Calculated properties

Task: estimate the GGA-PBEsol result for CsRbLi4Sb2 (Pmm2).
Answer: formation energy -0.6 eV/atom

Task: estimate the SCAN+rVV10 result for Ba2AuAs (R-3m).
Answer: formation energy -1.1 eV/atom

Task: estimate the DSH+SOC result for In3Al2P4As (Imm2, orthorhombic).
Answer: calculated band gap E_g 2.0 eV

Task: estimate the MACE-MPA-0 (machine-learned potential) result for HfAuAl (Amm2, orthorhombic).
Answer: mean atomic volume 18 Å^3/atom

Task: estimate the LDA result for Te (P3121) (at 0.5 GPa) (remark: without LO-TO splitting).
Answer: maximum zone-center phonon frequency (no LO-TO splitting) 125 cm⁻¹
In the lab, Te (trigonal, P3121) at ambient pressure shows a highest zone-centre phonon of 140 cm⁻¹ (300 K, Raman scattering).

Task: estimate the HSE result for CuAg (I4_1/amd, tetragonal).
Answer: elastic stiffness constant C13 91.83 GPa, elastic stiffness constant C33 131.1 GPa, elastic stiffness constant C44 44.90 GPa and Poisson's ratio (Voigt–Reuss–Hill average) 0.393

Task: estimate the GGA-PBEsol result for AlNiP (P6_3/mmc, hexagonal).
Answer: density of states within about 0.2 eV of the Fermi energy 0.469 states/eV per atom

Q: What does GGA-PBEsol give for Ca2Pt5AuAl4 (Cmmm, orthorhombic) (uniaxially strained by +0.75% along [001])?
A: The lattice parameter a is 5.545 angstrom, the b is 9.657 angstrom, the unit cell dimension c is 7.942 angstrom, the crystal density is 10.62 g/cm3, the average nearest-neighbor distance is 2.645 angstrom and the shortest Au nearest-neighbour distance is 2.603 angstrom.

Q: What does r²SCAN give for BaCd3Te4 (Cmmm, orthorhombic)?
A: The mean atomic volume is 32 Å^3/atom.

Task: estimate the rMS-RPBEl result for Mg6IrRh2Cu3 (C2/m, monoclinic).
Answer: calculated band gap E_g 0.0 eV

Task: estimate the BEEF-vdW result for MgSiPBi (I2_12_12_1, orthorhombic).
Answer: bulk modulus 47 GPa

Q: What does r²SCAN+rVV10 give for SnB2TiO6 (R-3, rhombohedral) (biaxially strained by -1.6% in the (11-20) plane)?
A: The mean atomic volume is 11 Å^3/atom.

Task: estimate the MS-B86bl result for V3Li (Cmmm, orthorhombic).
Answer: density of states within about 0.2 eV of the Fermi energy 1.037 states/eV per atom and average v_F 2.966 10⁵ m/s

Task: estimate the r²SCAN-L result for LaCoIrGe2 (I-4m2, tetragonal).
Answer: density of states within about 0.2 eV of the Fermi energy 0.523 states/eV per atom

Q: What does GGA-PBEsol give for BaSrPd2Ge6 (Amm2)?
A: The bulk modulus is 81 GPa.

Q: What does GGA-PBEsol give for Mg4SSe2Te (P-4m2, tetragonal)?
A: The formation energy is -1.1 eV/atom.